According to MACE-MPA-0 (machine-learned potential), PdNi3Ge2Si2 (Pm) has a bulk modulus B0 of 139 GPa.

According to DFT-PBEsol, δ-molybdenum mononitride (P63mc) has a bulk modulus B0 of 367 GPa. As measured, it has a bulk modulus of 345 GPa (powder, synchrotron X-ray diffraction in a diamond anvil cell).

According to PET-OMat-S (machine-learned potential), WSO6 (P4/mmm) has a bulk modulus B0 of 154 GPa.

At the PET-OMat-S (machine-learned potential) level, SiWN2 (P3m1) shows a bulk modulus B0 of 278 GPa.

According to rev-vdW-DF2, SrBrI (P3m1) has a bulk modulus B0 of 13 GPa.

At the DFT-r2SCAN level, rock-salt InAs (Fm-3m) shows a bulk modulus B0 of 69 GPa. Experiment gives InAs (Fm-3m) a bulk modulus of 40.6 GPa (rock-salt, high-pressure phase, extrapolated to zero pressure, EDXD).

According to PET-OMat-S (machine-learned potential), In5NP3As (P1) (P1 configuration) has a bulk modulus B0 of 62 GPa.

According to DFT-PBE, cubic niobium carbide has a bulk modulus B0 of 302 GPa. Experiment gives it a bulk modulus of 296 GPa.

At the PET-OMat-S (machine-learned potential) level, TaNbSb2 (Cm) shows a bulk modulus B0 of 131 GPa.

At the RPBE level, corundum-type indium oxide (R-3c) shows a bulk modulus B0 of 132 GPa. Measurements on it find a bulk modulus of 215.1 GPa (hexagonal).

At the PET-OMat-S (machine-learned potential) level, CuAu-ordered Ga2AsSb (P-4m2) (at the lattice parameters of Al2AsSb) shows a bulk modulus B0 of 52 GPa.

At the PET-OMat-S (machine-learned potential) level, HgSnSe2 (R-3m) shows a bulk modulus B0 of 50 GPa.

At the DFT-PBE level, In4PAs2Sb (I-42m) shows a bulk modulus B0 of 47 GPa.

According to SevenNet-l3i5 (machine-learned potential), Mg3Cd3Mn2O8 (Pmm2) (remark: not the ground state) has a bulk modulus B0 of 137 GPa.

According to SevenNet-0 (machine-learned potential), NiCrO4 (Pnma) has a bulk modulus B0 of 19 GPa.

According to PET-MAD-S 1.6 (machine-learned potential), gallium bismuthide (F-43m) (at the lattice parameters of GaSb) has a bulk modulus B0 of 66 GPa.

According to optB88-vdW, silver has a bulk modulus B0 of 98 GPa. In experiments on it, the bulk modulus is 100 GPa (fcc).

At the PET-OMat-S (machine-learned potential) level, Fe3SeO6 (R3) shows a bulk modulus B0 of 72 GPa.

According to DFT (LDA), α-magnesium hydride (P42/mnm) has a bulk modulus B0 of 55 GPa. Experiment gives MgH2 (P42/mnm) a bulk modulus of 45 GPa (TiO2 type).

According to EAM (force field), Fe2Au3 (I4/mmm) has a bulk modulus B0 of 160 GPa.

At the DFT-PBEsol level, diindium pentatelluride (I4/m) shows a bulk modulus B0 of 20 GPa.

At the Stillinger-Weber (force field) level, Hg2Cd2S3Se (P3m1) shows a bulk modulus B0 of 61 GPa.

At the DFT-PBEsol level, gallium antimonide shows a bulk modulus B0 of 51 GPa. In the lab, GaSb (F-43m) shows a bulk modulus of 57 GPa (zincblende).

At the PET-OMAD-S (machine-learned potential) level, CaLaAg4Ge4 (C2/m) shows a bulk modulus B0 of 79 GPa.